DFT-r2SCAN predicts that CaScSb2 (I4/mmm) ((001) plane strained biaxially by +1.2%) has a lattice constant a of 4.571 Å, a lattice constant c of 22.26 Å, a density of 4.692 g/cm³, a mean distance to the nearest neighbour of 3.078 Å, a shortest distance from Sc to its first shell of neighbours of 2.899 Å and a longest distance from Sc to its first shell of neighbours of 3.232 Å.

PET-OMat-S (machine-learned potential) predicts that LaPd4Al3 (C2/m) has a lowest optical phonon at the zone centre (negative if imaginary) of 73.38 cm⁻¹.

GFN1-xTB (tight binding) predicts that CuAu-ordered InGaP2 (P-4m2) has a volume of 24 Å³ per atom.

MEAM (force field) predicts that Pt8Al (I4/mmm) (uniaxially strained by -3% along [001], zero transverse strain) has an energy relative to the unstrained cell of 15.65 meV/atom and a uniaxial stress, positive in tension of -11.66 GPa.

DFT-r2SCAN predicts that Hf5ZrSe3 (R3) (in the unit cell of Hf5ZrS3) has an elastic constant C33 of 284.9 GPa, an elastic constant C44 of 120.9 GPa, a Poisson's ratio (Hill average) of 0.351, a longitudinal speed of sound in a polycrystal of 4.559 km/s, a transverse speed of sound in a polycrystal of 2.182 km/s and an elastic Debye temperature of 271.5 K.

DFT-PBEsol predicts that SnSi2O6 (C2) (remark: without LO-TO splitting) has a highest zone-center phonon frequency of 1059 cm⁻¹.

DFT-r2SCAN gives PbZnTe2 (C2/m) a lattice constant a of 7.136 Å, a lattice constant b of 14.33 Å, a lattice constant c of 7.687 Å, a density of 6.801 g/cm³, a mean distance to the nearest neighbour of 2.761 Å and a β of the conventional cell of 100.5 °.

DFT (LDA) predicts that CaN6 (Fddd) ((100) plane strained biaxially by -1.2%) has a theoretical band gap of 3.3 eV.

DFT-HSE06 gives TaW7 (Immm) a density of states within about 0.2 eV of the Fermi level of 0.279 states/eV per atom.

DFT-PBEsol gives Au7Al3 (C2/m) (remark: doubtful) a mean distance to the nearest neighbour of 2.600 Å, a lattice constant b of 4.260 Å and a β of the conventional cell of 98.18 °.

PET-OMat-S (machine-learned potential) predicts that Cd3Mg5Se4Te4 (R3m) has a bulk modulus of 38 GPa.

MACE-MPA-0 (machine-learned potential) gives SmSnO (P4/nmm) an elastic constant C44 of 12.74 GPa, a Poisson's ratio (Hill average) of 0.330, a longitudinal speed of sound in a polycrystal of 3.627 km/s, a transverse speed of sound in a polycrystal of 1.829 km/s and an elastic Debye temperature of 218.0 K.

DFT-r2SCAN predicts that Ta4V5 (P-3m1) has a density of states within about 0.2 eV of the Fermi level of 1.597 states/eV per atom, a shear modulus (Hill average) of 44.54 GPa, a Young's modulus (Hill average) of 124.1 GPa, an elastic constant C11 of 250.4 GPa, an elastic constant C12 of 166.4 GPa and an elastic constant C13 of 168.7 GPa.

DFT-PBEsol gives Sr2Cu2MgO2Se2 (I4/mmm) a volume of 16 Å³ per atom.

HSEsol gives LiF2H (R-3m) ((11-20) plane strained biaxially by +1.5%) a theoretical band gap of 10.3 eV.

DFT (LDA) predicts that Rh5Ni (P4/mmm) has a density of states within about 0.2 eV of the Fermi level of 1.453 states/eV per atom.

DFT-PBEsol predicts that Co2Pt4AuCu (P4mm) ((110) plane strained biaxially by +3%, remaining dimensions unchanged) has a mean distance to the nearest neighbour of 2.644 Å, a shortest distance from Au to its first shell of neighbours of 2.758 Å and a longest distance from Au to its first shell of neighbours of 2.996 Å.

SevenNet-l3i5 (machine-learned potential) gives FeRu5Sn6 (C2/m) a bulk modulus of 131 GPa.

PBEsol+DMFT gives Au2PdAg (Fm-3m) a largest lasting moment of a d shell in the paramagnet of 0.008 μB, a largest instantaneous moment of a d shell of 0.622 μB and a mass enhancement of the quasiparticles of 1.014.

DFT-HSE06 gives Ca3Cu2Zn2P4 (P-3m1) a theoretical band gap of 0.7 eV.

DFT (LDA) predicts that Ti2Ta3V3 (Immm) has a theoretical band gap of 0.0 eV.

DFT-r2SCAN gives chalcopyrite ZnSiAs2 (I-42d) (-2.4% biaxial strain in the (110) plane) a volume of 21 Å³ per atom.

PET-OMat-S (machine-learned potential) predicts that Zr2CoNiSi2 (R-3m) has a volume of 17 Å³ per atom.

optPBE-vdW gives Zr2Mn3In (R-3m) (under 5 GPa) a volume of 16 Å³ per atom.

mBJ predicts that carbon (C2/m) (ε_[100] = -1%, uniaxial) has a mean electron effective mass of 0.45 electron masses. In experiments on unstrained C (diamond, Fd-3m), the electron mass is 0.386 m_e (single crystal, conductivity, time-resolved cyclotron resonance).

SCAN gives LaNbO4 (I41/amd) (on the lattice of LuNbO4) a theoretical band gap of 4.7 eV. Measurements on unstrained LaNbO4 (monoclinic fergusonite, C2/c) find a band gap of 4.35 eV (powder, UV-vis diffuse reflectance).

DFT-r2SCAN predicts that CsGa5S8 (C2/m) has a mean distance from the Ga site to its first shell of neighbours of 2.462 Å.

DFT-HSE06 gives Ti3MoRu3Co (P4mm) (+2% biaxial strain in the (100) plane) a theoretical band gap of 0.0 eV.

TASK gives Pd3Au3In2 (Pmmm) (-0.5% uniaxial strain along [001]) (remark: doubtful: the k-mesh, or the interpolation on it, may be too coarse) a density of states within about 0.2 eV of the Fermi level of 0.340 states/eV per atom.

DFT-PBEsol gives MgAg2ZrSe4 (I-4) a volume of 27 Å³ per atom.

DFT-PBEsol gives LuAgMo2O8 (P-3m1) (under 5 GPa) (remark: doubtful) a hole mass (harmonic mean over directions) of 4.807 m_e.

DFT-PBEsol predicts that MgHg2Pb2Se5 (I-4m2) has a formation energy of -0.4 eV per atom.